formula  space group  case  functional  remark  result  observed
TiMoS2Te2  P3m1, no. 156  +3% shear strain between [11-20] and [0001]  rVV10  without LO-TO splitting  ω_max(Γ) 374 cm^-1  -
CuGaSn2O6  R3  -  r2SCAN+rVV10  -  formation enthalpy -1.6 eV atom⁻¹  -
VRu  P4/nmm, no. 129  -  PBEsol  -  volume 13 Å^3/atom  VRu (Pm-3m): volume = 13.37 Å³/atom (diffraction)
CdIn2PbO6  R3  -  LDA  doubtful: the gap is so narrow that the bands may be inverted  harmonic mean of the directional hole effective masses 1.913 m₀  -